DFT results

We ran r²SCAN on Fe6CoNi intermetallic in P-6m2, No. 187 and found that its density is 8.052 g/cm³, its mean distance to the nearest neighbour is 2.505 Å, its lattice constant a is 2.505 Å, its lattice constant c is 17.18 Å and its mean distance from the Fe site to its 12 nearest neighbours is 2.552 Å.

When UTi2 intermetallic in Fd-3m, No. 227 is calculated with GGA-PBEsol, the density is 10.39 g/cm³, the mean distance to the nearest neighbour is 2.814 Å, the lattice constant a is 7.528 Å and the mean distance from the Ti site to its first shell of neighbours is 2.858 Å.

We ran GGA-PBEsol on Sn5S4Se in I4/m, No. 87 and found that its density is 5.479 g/cm³, its mean distance to the nearest neighbour is 2.858 Å, its lattice constant a is 9.156 Å, its lattice constant c is 5.790 Å and its mean distance from the Sn site to its 6 nearest neighbours is 2.896 Å.

We ran r²SCAN on Al4Ti3C6 (aluminum titanium carbide) in R-3m, No. 166 and found that its density is 3.828 g/cm³, its mean distance to the nearest neighbour is 2.050 Å, its lattice constant a is 3.214 Å, its lattice constant c is 47.08 Å and its mean distance from the Ti site to its 6 nearest neighbours is 2.232 Å.

We ran r²SCAN+rVV10 on WTi2S2Se2Te2 in P3m1, No. 156 and found that its density is 6.125 g/cm³, its mean distance to the nearest neighbour is 2.566 Å, its lattice constant a is 3.409 Å, its lattice constant c is 40.77 Å and its mean distance from the Ti site to its 6 nearest neighbours is 2.638 Å.

When NbRuCoGa intermetallic in F-43m, No. 216 is calculated with r²SCAN, the density is 9.578 g/cm³, the mean distance to the nearest neighbour is 2.629 Å, the lattice constant a is 6.071 Å and the mean distance from the Ga site to its 8 nearest neighbours is 2.629 Å.

We ran HSE on Ca3Ga2O6 (calcium gallium oxide) in R-3c, No. 167 and found that its density is 3.851 g/cm³, its mean distance to the nearest neighbour is 1.915 Å, its lattice constant a is 9.535 Å, its lattice constant c is 11.69 Å and its mean distance from the Ca site to its 10 nearest neighbours is 2.697 Å.

When Li2Ge2Se3 in C2/m, No. 12 is calculated with GGA-PBEsol, the density is 4.045 g/cm³, the mean distance to the nearest neighbour is 2.506 Å, the lattice constant b is 4.066 Å, the lattice constant c is 6.706 Å and the mean distance from the Ge site to its 5 nearest neighbours is 2.778 Å.

We ran HSE on cubic perovskite TlNiF3 in Pm-3m (+1% biaxial strain in the (110) plane) and found that its density is 7.527 g/cm³, its mean distance to the nearest neighbour is 2.230 Å, its shortest distance from Ni to its first shell of neighbours is 2.061 Å, its longest distance from Ni to its first shell of neighbours is 2.079 Å and its strain normal to the (110) plane is -0.837 %.

We ran GGA-PBEsol on Sr2CuPAs in Cmc2_1, No. 36 and found that its density is 4.485 g/cm³, its mean distance to the nearest neighbour is 2.589 Å, its lattice constant a is 4.078 Å, its lattice constant b is 16.58 Å, its lattice constant c is 7.552 Å and its mean distance from the Cu site to its 4 nearest neighbours is 2.527 Å.

When Ga8Te3Se in Amm2, No. 38 is calculated with GGA-PBEsol, the density is 6.211 g/cm³, the mean distance to the nearest neighbour is 2.853 Å, the lattice constant a is 6.073 Å, the lattice constant b is 6.110 Å, the lattice constant c is 14.69 Å and the mean distance from the Ga site to its first shell of neighbours is 3.034 Å.

When LaIr2Sn2 intermetallic in I4/mmm, No. 139 is calculated with r²SCAN, the density is 11.44 g/cm³, the mean distance to the nearest neighbour is 2.776 Å, the lattice constant a is 4.412 Å, the lattice constant c is 11.35 Å and the mean distance from the Sn site to its 5 nearest neighbours is 2.665 Å.

When CsRbWO4 (cesium rubidium tungsten oxide) in I-4, No. 82 is calculated with r²SCAN, the density is 3.563 g/cm³, the mean distance to the nearest neighbour is 2.109 Å, the lattice constant a is 6.792 Å, the lattice constant c is 9.418 Å and the mean distance from the W site to its 4 nearest neighbours is 1.792 Å.

When LiZrCoPb intermetallic in P4_2/mmc, No. 131 is calculated with r²SCAN, the density is 9.114 g/cm³ and the mean distance to the nearest neighbour is 2.783 Å.

When β-SrSi2 in I41/amd is calculated with r²SCAN, the density is 3.494 g/cm³, the mean distance to the nearest neighbour is 2.612 Å, the lattice constant a is 4.446 Å, the lattice constant c is 13.82 Å and the mean distance from the Sr site to its 12 nearest neighbours is 3.299 Å. Experiment gives it a density of 3.51 g/cm³ (α-ThSi2 type, high-pressure high-temperature synthesised form, X-ray diffraction) and a = 4.429, c = 13.842 Å (diffraction).

When Zr3Ta3Si4 (zirconium tantalum silicide) in Amm2, No. 38 is calculated with r²SCAN, the density is 9.039 g/cm³, the mean distance to the nearest neighbour is 2.566 Å, the lattice constant a is 3.677 Å, the lattice constant b is 9.666 Å, the lattice constant c is 9.602 Å and the mean distance from the Zr site to its 6 nearest neighbours is 2.744 Å.